Calculations on In2Al2PSb3 (#160) (-3% (0001) biaxial strain) with AM05 yield a volume of 28.7 A^3/atom.
With DFT (r2SCAN), we obtain for Ca4TeSI2 (#10) a volume of 30.1 A^3/atom.
With MS-B86bl, we obtain for TiZn2Sb (#123) a volume of 17.2 A^3/atom.
Calculations on NaH (#160) with BLYP yield a volume of 14.5 A^3/atom. As measured, NaH (Fm-3m) has a volume of 14.53 Å³/atom (diffraction).
Calculations on GaAlB2Sb4 (#25) with DFT (r2SCAN) yield a volume of 23.4 A^3/atom.
Calculations on In5GaAsP3Sb2 (P1) with MACE-MPA-0+D3(BJ) (machine-learned potential) yield a volume of 28.0 A^3/atom.
Calculations on Mg2Si2PSbAs2 (#5) (+3% (001) biaxial strain) with DFT (r2SCAN) yield a volume of 25.1 A^3/atom.
With DFT (r2SCAN), we obtain for BiGaO3 (#8) (+1% (001) biaxial strain) a volume of 13.2 A^3/atom.
Calculations on Al5P2AsSb2 (#160) (-2% (0001) biaxial strain) with DFT-PBEsol yield a volume of 23.5 A^3/atom.
With PET-OMat-S (machine-learned potential), we obtain for Mg2PbS3 (#164) a volume of 20.8 A^3/atom.
With DFT (r2SCAN), we obtain for Cd3Zn3S2Se4 (#156) a volume of 24.6 A^3/atom.
Calculations on InGa2P3 (Cc) with PET-OMAD-S (machine-learned potential) yield a volume of 21.7 A^3/atom.
With PET-OMAD-S (machine-learned potential), we obtain for BaMg3Se4 (#221) a volume of 25.4 A^3/atom.
With r2SCAN+SOC, we obtain for Pd2AuCu3 (P4/mmm) a volume of 13.6 A^3/atom.
With PET-OMat-S+D3(BJ) (machine-learned potential), we obtain for Mg2SnGeN4 (#31) (uniaxial strain ε = -1% along [100]) a volume of 12.7 A^3/atom.
Calculations on Te4AsP3Se2 (#8) with PET-OMat-S+D3(BJ) (machine-learned potential) yield a volume of 24.0 A^3/atom.
Calculations on ZrMo2N3 (#129) with r2SCAN+SOC yield a volume of 10.7 A^3/atom.
Calculations on Rb2Zn2PAs (#187) with PET-OMat-S (machine-learned potential) yield a volume of 28.3 A^3/atom.
With DFT (LDA), we obtain for Ca2MgZnGa4Al2 (#21) a volume of 19.1 A^3/atom.
With PET-OMat-S (machine-learned potential), we obtain for wolframite-type NiMoO4 (P2/c) (+1.2% uniaxial strain along [100]) (remark: not the ground state) a volume of 11.0 A^3/atom.
Calculations on V2TaIr (P42/mmc) with DFT (r2SCAN) yield a volume of 14.8 A^3/atom.
Calculations on trigonal Se (P3121) (+4.5% biaxial strain in the (0001) plane) with rev-vdW-DF2 yield a volume of 26.9 A^3/atom. When unstrained Se (P3221) is measured, the volume is 27.10 Å³/atom (diffraction).
Calculations on PtZnAgSb (F-43m) with DFT (r2SCAN) yield a volume of 17.9 A^3/atom.
Calculations on Sc2AgGa3 (#25) (under 12 GPa pressure) with vdW-DF3-opt1 yield a volume of 15.8 A^3/atom.